Calculated properties

We ran DFT (PBEsol) on the (11-20) surface of GaAl2Sb3 (space group P3m1) (10.9 Å film) and found that its valence band maximum below the vacuum level is 4.74 eV.
When a (010)-oriented surface of gamma-AlH3 (11.0 Å film) is calculated with SCAN, the valence band maximum below the vacuum level is 6.58 eV.
When the (010) surface of Mg2ZnO3 (space group Immm) (6.3 Å film) is calculated with DFT (LDA), the valence band maximum below the vacuum level is 5.31 eV.
When a freestanding sheet of AgInI4 (space group P2/m, No. 10) (1 layer) is calculated with PBE+D3(BJ), the valence band maximum below the vacuum level is 5.55 eV.
We ran DFT (PBEsol) on a freestanding sheet of WSSe (remark: doubtful) and found that its valence band maximum below the vacuum level is 5.79 eV.
When a freestanding sheet of 3R-MoS2 (space group R3m, No. 160) (4 layers) is calculated with HSE06@PBE (remark: doubtful), the valence band maximum below the vacuum level is 5.46 eV. Measurements on MoS2 (2H monolayer, P63/mmc) find an ionisation energy of 6.02 eV (monolayer, UPS).
We ran RPBE on a (010)-oriented surface of TaNbAsP (space group Pc, No. 7) (14.3 Å film) and found that its valence band maximum below the vacuum level is 4.03 eV.
When a (11-20)-oriented surface of MgSnCTe (space group R3m, No. 160) (7.8 Å film) is calculated with DFT (PBE), the valence band maximum below the vacuum level is 4.54 eV.